Computed values

scandium sesquioxide (R-3c) by HSE => calculated lowest direct bandgap 6.227 eV [experiment: Sc2O3 (Ia-3): band gap 6.3 eV]
chalcopyrite zinc germanium diphosphide, neutral Zn_Ge, 32-atom cell, μi = μi(pure element) by LAK (remark: doubtful: it includes the strain energy of another functional's geometry) => E_f 1.23 eV